{"compound": "OsSbTe", "space_group": "P2_1/c", "method": "LDA", "calculated smallest direct gap [eV]": 1.154}
{"compound": "Hf4MgS8", "space_group": "C2/m", "system": "neutral hafnium vacancy defect (site 2 of 2), 26-site supercell", "method": "r²SCAN", "mean outward shift of the defect site's first shell of neighbours [Å]": 0.063, "largest shift of a host atom [Å]": 0.285}
{"compound": "PdFeNb2", "space_group": "P4/mmm", "system": "(110)-oriented surface, film thickness 7.9 Å", "method": "r²SCAN", "work function [eV]": 4.12}
{"compound": "Al2VTi", "space_group": "P4/mmm", "system": "hafnium-on-titanium substitution, substituted fraction x = 1/9", "method": "TM", "density of states within about 0.4 eV of the Fermi level [states/eV per atom]": 0.754}
{"compound": "orthorhombic calcium zirconium oxide", "space_group": "Pnma", "method": "MACE-MPA-0 (machine-learned potential)", "volume [Å³/atom]": 13.4, "experiment": "volume 12.87 Å³/atom (diffraction)"}
{"compound": "Ga2Al2As3Bi", "space_group": "Cm", "method": "GGA-PBEsol", "volume [Å³/atom]": 24.9}
{"compound": "Mg4Sc5Rh", "space_group": "P4/mmm", "system": "(110) surface, 9.2 Å film", "method": "GGA-PBEsol", "surface energy [J/m2]": 1.18}
{"compound": "KRuO3", "space_group": "R-3m", "method": "GGA-PBEsol", "elastic constant C33 [GPa]": 64.22, "elastic constant C44 [GPa]": 19.31, "Poisson's ratio (Hill average)": 0.338, "longitudinal speed of sound in a polycrystal [km/s]": 4.880, "transverse speed of sound in a polycrystal [km/s]": 2.414, "elastic Debye temperature [K]": 334.2}
{"compound": "Ag3Cu", "space_group": "P4/nmm", "system": "neutral Ag vacancy (site 2 of 3), 32-atom cell", "method": "LDA", "density of states within about 0.4 eV of the Fermi level [states/eV per atom]": 0.286}
{"compound": "MgCa5Se6", "space_group": "P-62m", "method": "HSE06", "remark": "doubtful: the cell and its end members may not have kept one structure", "energy of mixing from MgSe and CaSe in the P63mc structure [meV/atom]": 24.69}
{"compound": "SnGeSe2", "space_group": "Cm", "system": "neutral selenium vacancy defect (site 3 of 8), 48-site supercell", "method": "LDA", "remark": "doubtful: the cells may differ in a second way, such as a distortion that only some of them made, so their differences needn't come from the stated change", "calculated widest gap near the Fermi level [eV]": 0.232}
{"compound": "CuGeNO", "space_group": "Pmc2_1", "method": "GGA-PBEsol", "remark": "without LO-TO splitting", "top optical phonon [cm-1]": 876}
{"compound": "TiTaC2", "space_group": "P4mm", "system": "V substituting for Ta (site 3 of 3), 1 in 12", "method": "r²SCAN", "density of states within about 0.4 eV of the Fermi level [states/eV per atom]": 0.284}
{"compound": "Ta5ZrC6", "space_group": "Cmmm", "method": "r²SCAN", "volume [Å³/atom]": 11.4}
{"compound": "AuK5Cl4", "space_group": "C2/m", "system": "(010)-oriented surface, film thickness 8.9 Å", "method": "HSE06", "calculated band gap [eV]": 3.80}
{"compound": "Al3MoSc4", "space_group": "I4/mmm", "system": "neutral scandium on the aluminum site (8-fold site), 32-site supercell", "method": "v2-sregTM", "density of states within about 0.4 eV of the Fermi level [states/eV per atom]": 0.645}